* GaInZn3O6 in R3m, No. 160: GGA-PBE average volume per atom 12.7 Å3/atom
* MoZrN2 in P-6m2, No. 187: TPSS average volume per atom 12.9 Å3/atom
* Al3Cu3Ni2 in C2/m, No. 12: PET-OMAD-S (machine-learned potential) average volume per atom 12.2 Å3/atom
* VSeS in P-6m2, No. 187: PBE+D3(BJ) average volume per atom 17.9 Å3/atom
* chloromagnesite (anhydrous magnesium chloride): LDA average volume per atom 20.8 Å3/atom; vs experimental value: volume = 21.88 Å³/atom (diffraction)
* Al3CuTi2 in Cm, No. 8, -0.75% biaxial strain in the (010) plane: MACE-MPA-0 (machine-learned potential) average volume per atom 15.2 Å3/atom
* CsCl-type ZnMn, +1.6% biaxial strain in the (001) plane: MACE-MPA-0 (machine-learned potential) average volume per atom 13.8 Å3/atom; vs experimental value: unstrained ZnMn (Pm-3m): volume = 14.47 Å³/atom (diffraction)
* HfZrSi2O8 in I-4m2, +2% uniaxial strain along [001]: PET-OMat-S+D3(BJ) (machine-learned potential) average volume per atom 11.0 Å3/atom
* AuCu3-type Pd3La: SCAN average volume per atom 18.5 Å3/atom; vs experimental value: volume = 18.89 Å³/atom (diffraction)
* Sn2Ge3SiN8 in C2/m, No. 12, +1.6% uniaxial strain along [100]: MACE-MPA-0 (machine-learned potential) average volume per atom 11.1 Å3/atom
* TiSnPb2O6 in Imm2, No. 44: PBEsol+U average volume per atom 13.2 Å3/atom
* metallic silver in Fm-3m, No. 225: TPSS average volume per atom 17.1 Å3/atom; vs experimental value: volume = 16.87 Å³/atom (diffraction)